r²SCAN+D3(BJ) run on Bi₂Se₂Te (Cm, No. 8) finished: average volume per atom = 30.9 Å³ per atom; vs lab value: Bi2Se2Te (R-3m): volume 29.43 Å³/atom (diffraction)
HSE06 run on MgCu₂InGaS₅ (Cm, No. 8) finished: average volume per atom = 20.7 Å³ per atom
HSE06 run on Al₂Tl₂SSe₃ (P3m1, No. 156) finished: average volume per atom = 23.0 Å³ per atom
r²SCAN+D3(BJ) run on NbF2Cl2 (P2/c), at 4.5 GPa finished: average volume per atom = 17.1 Å³ per atom
LDA run on CrAlS₃ (Cmc2₁, No. 36) finished: average volume per atom = 18.0 Å³ per atom
PBEsol run on CsH₂N (Cm, No. 8) finished: average volume per atom = 18.2 Å³ per atom
r2SCAN run on BaCaZnAg (Amm2) finished: average volume per atom = 31.6 Å³ per atom
PET-OMAD-S+D3(BJ) (machine-learned potential) run on zirconium monotelluride (P4/nmm, No. 129) finished: average volume per atom = 23.3 Å³ per atom; vs lab value: ZrTe (P-6m2): volume 23.68 Å³/atom (diffraction)
HSE06 run on BeCdGe₂As₄ (I-42m, No. 121) finished: average volume per atom = 22.3 Å³ per atom
r2SCAN run on L12 VIr₃ finished: average volume per atom = 13.8 Å³ per atom; vs lab value: volume 13.83 Å³/atom (diffraction)
HSEsol run on Zr2MoAu (P4/mmm) finished: average volume per atom = 18.6 Å³ per atom
SevenNet-l3i5 (machine-learned potential) run on Pb5S3Se2 (R-3m), -1.5% uniaxial strain along [0001] finished: average volume per atom = 28.2 Å³ per atom
HSE06 run on MgSc2HfO6 (R-3) finished: average volume per atom = 12.1 Å³ per atom
r²SCAN+SOC run on La₃Y₂LuSe₃S₃ (Cm, No. 8) finished: average volume per atom = 24.3 Å³ per atom
PBEsol run on AgCuSc2Se4 (I-4), at 4 GPa finished: average volume per atom = 23.5 Å³ per atom
r2SCAN run on PtSi (C2/m) finished: average volume per atom = 16.2 Å³ per atom; vs lab value: PtSi (Pnma): volume 14.79 Å³/atom (diffraction)
vdW-DF run on Mg₂NbPd₃ (P4/mmm, No. 123), +1% biaxial strain in the (100) plane finished: average volume per atom = 17.0 Å³ per atom
HSE06 run on SrNbNO₂ (P4mm, No. 99) finished: average volume per atom = 14.0 Å³ per atom
HISS run on Nb₂Ti₃Ir (R-3m, No. 166) finished: average volume per atom = 16.7 Å³ per atom
LDA run on AgBiSnS4 (Imma) finished: average volume per atom = 23.4 Å³ per atom
PBEsol run on MnRuSn₄ (I422, No. 97) finished: average volume per atom = 19.2 Å³ per atom
PBEsol run on Al₅P₃As₂ (R3m, No. 160) finished: average volume per atom = 21.4 Å³ per atom
r2SCAN run on Ge3HfO8 (C2/m) finished: average volume per atom = 10.1 Å³ per atom
r2SCAN run on Zr₂Pt₃In₂ (R-3m, No. 166) finished: average volume per atom = 20.1 Å³ per atom
HSE12 run on ScPtNi₂ (P4/mmm, No. 123), at 10 GPa finished: average volume per atom = 13.4 Å³ per atom
PBEsol run on wurtzite gallium phosphide (P6₃mc, No. 186), +1.5% biaxial strain in the (11-20) plane finished: average volume per atom = 20.5 Å³ per atom; vs lab value: unstrained GaP (F-43m): volume 20.24 Å³/atom (diffraction)
r²SCAN+rVV10 run on Pb₃Zn₂SeSTe₃ (Cm, No. 8) finished: average volume per atom = 30.9 Å³ per atom
HSE06 run on CsNaTe (P4/nmm, No. 129) finished: average volume per atom = 40.7 Å³ per atom
MACE-MPA-0 (machine-learned potential) run on RbLiCdO₂ (C2/m, No. 12), +1% biaxial strain in the (001) plane finished: average volume per atom = 17.4 Å³ per atom
r²SCAN+SOC run on HfAu₄ (I4/m, No. 87), +0.5% uniaxial strain along [001] finished: average volume per atom = 17.7 Å³ per atom
PBEsol run on AgPt2Si (C2/m) finished: average volume per atom = 15.2 Å³ per atom
HSE06 run on TaAl₅ (P4/mmm, No. 123) finished: average volume per atom = 16.5 Å³ per atom